Simulation summary

- Br₂CaF₄SbTl [C2]: r2SCAN volume 24.6 Å^3/atom
- ScPtGa [P63/mmc], on the lattice of TiPtGa: HSE06 density of states within about 0.2 eV of the Fermi energy 0.253 states/eV per atom
- CdHfSc₄ [P4/mmm]: PET-OMat-S (machine-learned potential) incompressibility 62 GPa
- Au₂Si₂Sr [I4/mmm]: r2SCAN ρ_0λ along c 12.18 10⁻¹⁶ Ω m²
- AuCu₃Nb₄V₂ [Amm2]: PET-OMAD-S (machine-learned potential) incompressibility 172 GPa
- BiLiOSr₂ [P4/mmm]: SCAN volume 23.9 Å^3/atom
- CuV [Pmma]: WC density of states within about 0.2 eV of the Fermi energy 0.762 states/eV per atom, average Fermi velocity 3.504 10⁵ m/s
- AsTeY [P4/nmm], under 4.5 GPa: HSE06 volume 23.5 Å^3/atom
- barium bromoiodide [Pnma]: LDA calculated E_g 3.34 eV; vs observed: optical gap = 5.3 eV (78 K)
- Al₅Bi₂In₃P₆ [R3m]: PET-MAD-S 1.6 (machine-learned potential) ΔE_f -0.35 eV/atom
- AlCa₂NaS₄ [I-42m]: DSH calculated E_g 5.27 eV
- Au₂GeHgS₂Te₂ [C2], using the Ag₂HgGeS₂Te₂ cell parameters: LC-ωPBE calculated E_g 5.98 eV